Au<sub>2</sub>RhTa in P4/mmm, no. 123 by MS-PBEl -> DOS near E<sub>F</sub> (about ±0.2 eV) 1.105 states/eV per atom, avg. Fermi velocity v<sub>F</sub> 2.741 10⁵ m/s
orthorhombic silicon disulfide in Ibam, no. 72, +3% strain applied along the [100] axis by PBEsol+D3(BJ) (remark: doubtful: it relaxed to a cell whose proportions differ from the given one's by over 8%) -> volume 22.1 Å^3/atom; vs measured: unstrained SiS2 (Ibam): volume = 24.65 Å³/atom (diffraction)
orthorhombic platinum silicide by HSE06 -> formation energy -0.80 eV atom⁻¹; vs measured: formation enthalpy = -120 kJ/mol, or -0.62 eV/atom (298.15 K)
Mo<sub>4</sub>WTa in P-3m1, no. 164 by r²SCAN -> room-temperature resistivity 4.9 uOhm cm
AlHf<sub>2</sub>N in Immm, no. 71 by SevenNet-l3i5 (machine-learned potential) -> modulus of rigidity (Hill average) 53.33 GPa, modulus of elasticity (Hill average) 139.8 GPa, Poisson's ratio (Hill) 0.311, longitudinal acoustic velocity (polycrystalline average) 4.279 km/s, isotropic aggregate V<sub>S</sub> 2.241 km/s, elastic Debye temperature θ<sub>D</sub> 299.0 K
TiO2 in Pmn21, on the lattice of HfO2 by PBEsol (remark: doubtful) -> softest optical mode frequency at q = 0 (negative if unstable) -158.8 cm^-1
CsHI<sub>2</sub> in C2/c, no. 15 by r2SCAN+rVV10 -> orientationally averaged effective hole mass (harmonic average) 1.019 mₑ
CuPtCo in Imm2, no. 44 by MACE-MPA-0 (machine-learned potential) -> volume 13.0 Å^3/atom
Au<sub>2</sub>P<sub>2</sub>Se<sub>3</sub>S in P1, no. 1 by r2SCAN+D3(BJ) -> softest optical mode frequency at q = 0 (negative if unstable) 54.67 cm^-1
LiCsGeF<sub>6</sub> in P312, no. 149 by optB88-vdW -> CBM effective mass 0.75 mₑ
β-Sn in I41/amd by PBEsol (remark: without LO-TO splitting) -> maximum zone-center phonon frequency (no LO-TO splitting) 132 cm^-1; vs measured: highest zone-centre phonon = 125.1 cm⁻¹ (beta-Sn, body-centred tetragonal, 300 K, Raman scattering)
Cu<sub>2</sub>CsF<sub>3</sub> in Immm, no. 71 by HSE06 -> calculated lowest direct bandgap 2.499 eV, orientationally averaged effective hole mass (harmonic average) 4.356 mₑ, modulus of rigidity (Hill average) 6.75 GPa, modulus of elasticity (Hill average) 18.75 GPa, Poisson's ratio (Hill) 0.389, longitudinal acoustic velocity (polycrystalline average) 2.751 km/s
Ni<sub>4</sub>Ru<sub>3</sub>Co in P4/mmm, no. 123 by PBEsol -> DOS near E<sub>F</sub> (about ±0.2 eV) 1.490 states/eV per atom, spin polarization near the Fermi level -24.66 %, modulus of rigidity (Hill average) 124.4 GPa, modulus of elasticity (Hill average) 323.4 GPa, elastic stiffness c11 420.6 GPa, elastic stiffness c12 194.2 GPa
Na<sub>2</sub>KPO<sub>3</sub>S in Cm, no. 8, (001)-plane biaxial strain: -0.5% by r2SCAN+D3(BJ) -> calculated lowest direct bandgap 4.990 eV
LaYAuPd in F-43m by SCAN -> volume 23.7 Å^3/atom
AlAu<sub>2</sub> in Cmc2<sub>1</sub>, no. 36 by HSE06 (remark: doubtful: it relaxed to a cell whose proportions differ from the given one's by over 8%) -> softest optical mode frequency at q = 0 (negative if unstable) 43.62 cm^-1
TaCu<sub>3</sub>SSe<sub>3</sub> in R3m, no. 160 by PBEsol -> formation energy -0.52 eV atom⁻¹
CoNiZn2 in I4/mmm by SOGGA -> calculated VBM–CBM gap 0.00 eV
Ca2Se3 in I41md by SOGGA -> calculated VBM–CBM gap 0.00 eV
beta-germanium(IV) nitride in P6<sub>3</sub>/m, no. 176 by PBEsol (remark: doubtful: two programs disagree under PBEsol) -> Tr(κ<sub>L</sub>)/3 at 300 K 47.48 W/(m·K), in-plane (⊥ c) lattice thermal conductivity at 300 K 29.69 W/(m·K), lattice thermal conductivity parallel to c (300 K) 83.05 W/(m·K), directionally averaged lattice thermal conductivity at 300 K without isotope scattering 53.83 W/(m·K)
Ga<sub>6</sub>InN<sub>4</sub>Sb<sub>3</sub> in Cm, no. 8 by HSE06 -> calculated VBM–CBM gap 0.00 eV
SnSi<sub>2</sub>Ge<sub>3</sub> in Cm, no. 8, (001)-plane biaxial strain: -1% by GFN1-xTB (tight binding) -> volume 24.2 Å^3/atom
V<sub>2</sub>GaAlO<sub>8</sub> in C2/m, no. 12 by r²SCAN -> density ρ 4.069 g/cc, ⟨d<sub>NN</sub>⟩ 1.741 Å, a-axis length 8.128 Å, cell length b 5.535 Å, c 5.925 Å, conventional unit cell angle β 90.08 degrees
Al<sub>3</sub>InSb<sub>2</sub>As<sub>2</sub> in Cm, no. 8, (010)-plane biaxial strain: -1.6% by PBEsol (remark: without LO-TO splitting) -> maximum zone-center phonon frequency (no LO-TO splitting) 361 cm^-1
Ni<sub>5</sub>GeGa in P4/mmm, no. 123 by PBEsol -> formation energy -0.20 eV atom⁻¹
ScYO<sub>4</sub> in Cm, no. 8, (010)-plane biaxial strain: -1% by HSE06 -> calculated lowest direct bandgap 5.723 eV
Ba4Te3S in Pm-3m by r²SCAN -> ⟨ε<sub>∞</sub>⟩ 5.100, long-wavelength index of refraction (isotropic average) 2.258, extraordinary minus ordinary refractive index 0.000
tin monophosphide in C2/m, no. 12 by optB88-vdW (remark: doubtful: the gap is so narrow that the bands may be crossed or inverted) -> calculated VBM–CBM gap 0.13 eV
Al<sub>2</sub>AgCuSe<sub>2</sub>Te<sub>2</sub> in P1, no. 1 by SG4 -> calculated VBM–CBM gap 0.97 eV
PdKRbBrCl<sub>3</sub> in Pm, no. 6 by vdW-DF2 -> maximum zone-centre phonon frequency ω<sub>max</sub> of the modelled cell 281.6 cm^-1, ΔH<sub>mix</sub> relative to RbKPdBr<sub>4</sub> (Pmmm) and RbKPdCl<sub>4</sub> (Pmmm) -0.609 meV/atom
ZnCaSi in P4/nmm, no. 129 by PBEsol -> volume 19.8 Å^3/atom
wolframite nickel(II) tungstate, (001)-plane biaxial strain: -1% by PBEsol (remark: not the ground state) -> net spin moment 0.33 μB per atom